Computed values

## InZnAsSe (Pmn2₁), temperature: 300
DFT-r2SCAN results
lattice thermal conductivity along the c axis at 300 K (BTE, r2SCAN): 9.29 W/m·K

## Mg2SeS (P-4m2), temperature: 300, grain: 1
DFT-r2SCAN results
lattice thermal conductivity along the c axis at 300 K (BTE, r2SCAN): 17.12 W/m·K

## dizinc stannate (P4₁22), temperature: 300
DFT-r2SCAN results
lattice thermal conductivity along the c axis at 300 K (BTE, r2SCAN): 9.61 W/m·K

## Mg₄TeSe₂S (I4̄2m), temperature: 300
DFT-r2SCAN results
lattice thermal conductivity along the c axis at 300 K (BTE, r2SCAN): 10.73 W/m·K
increase in κL from natural abundance to isotopically pure at 300 K in r2SCAN: 5.6 %

## AlSrSiN₃ (Cc), temperature: 300
DFT-r2SCAN results
lattice thermal conductivity along the c axis at 300 K (BTE, r2SCAN): 20.70 W/m·K

## Sc2O3 (R-3c), temperature: 300
DFT-r2SCAN results
lattice thermal conductivity along the c axis at 300 K (BTE, r2SCAN): 15.71 W/m·K
experiment: Sc2O3 (Ia-3): thermal conductivity = 17 W/(m K) (polycrystal, 300 K)

## Bi2In2Se5 (P3m1), temperature: 300, grain: 20
r²SCAN+rVV10 results
lattice thermal conductivity along the c axis at 300 K (BTE, r2SCAN): 0.53 W/m·K

## InRb₂Ge₄As₇ (P2₁/m), temperature: 300
r²SCAN+rVV10 results
lattice thermal conductivity along the c axis at 300 K (BTE, r2SCAN): 0.41 W/m·K

## AgInTeSe (Cc), temperature: 300
r²SCAN+rVV10 results
lattice thermal conductivity along the c axis at 300 K (BTE, r2SCAN): 0.90 W/m·K

## ordered Ge₀.₅Si₀.₅O₂ (P3₁21), temperature: 300
DFT-r2SCAN results
lattice thermal conductivity along the c axis at 300 K (BTE, r2SCAN): 9.40 W/m·K

## scandium zirconate (R3), temperature: 300
DFT-r2SCAN results
lattice thermal conductivity along the c axis at 300 K (BTE, r2SCAN): 4.22 W/m·K

## HfRb₄O₄ (P1̄), temperature: 300
DFT-r2SCAN results
lattice thermal conductivity along the c axis at 300 K (BTE, r2SCAN): 0.85 W/m·K

## ordered MgTe₀.₈S₀.₂ (I4̄), temperature: 300
r²SCAN+rVV10 results
lattice thermal conductivity along the c axis at 300 K (BTE, r2SCAN): 7.05 W/m·K

## MgGa2SnN4 (Pmn21), temperature: 300
DFT-r2SCAN results
lattice thermal conductivity along the c axis at 300 K (BTE, r2SCAN): 62.62 W/m·K

## C₅N₄ (I4̄), temperature: 300
DFT-r2SCAN results
lattice thermal conductivity along the c axis at 300 K (BTE, r2SCAN): 467.70 W/m·K

## SrSeO4 (I41/a), temperature: 300
DFT-r2SCAN results
lattice thermal conductivity along the c axis at 300 K (BTE, r2SCAN): 2.80 W/m·K

## CdMg₂Te₃ (Cc), temperature: 300, grain: 20
r²SCAN+rVV10 results
lattice thermal conductivity along the c axis at 300 K (BTE, r2SCAN): 4.75 W/m·K

## kesterite-type InZn₂CuS₄, temperature: 300
DFT-r2SCAN results
lattice thermal conductivity along the c axis at 300 K (BTE, r2SCAN): 12.31 W/m·K

## ZnHg₂MgSe₄ (I4̄), temperature: 300
DFT-r2SCAN results
lattice thermal conductivity along the c axis at 300 K (BTE, r2SCAN): 0.80 W/m·K

## ordered ZnSe₀.₈S₀.₂ (I4̄), temperature: 300, grain: 20
DFT-r2SCAN results
lattice thermal conductivity along the c axis at 300 K (BTE, r2SCAN): 15.69 W/m·K

## PtZnMgO₄ (P4₁22), temperature: 300, grain: 20
DFT-r2SCAN results
lattice thermal conductivity along the c axis at 300 K (BTE, r2SCAN): 33.66 W/m·K

## InZnAgTe₃ (Cc), temperature: 300
r²SCAN+rVV10 results
lattice thermal conductivity along the c axis at 300 K (BTE, r2SCAN): 2.06 W/m·K

## BiGeTe₃ (R3̄), temperature: 300
r²SCAN+D4 results
lattice thermal conductivity along the c axis at 300 K (BTE, r2SCAN): 0.72 W/m·K

## ordered Sc₂Se₀.₅S₂.₅ (C2/m)
DFT-r2SCAN results
lattice thermal conductivity along the c axis at 300 K (BTE, r2SCAN): 2.97 W/m·K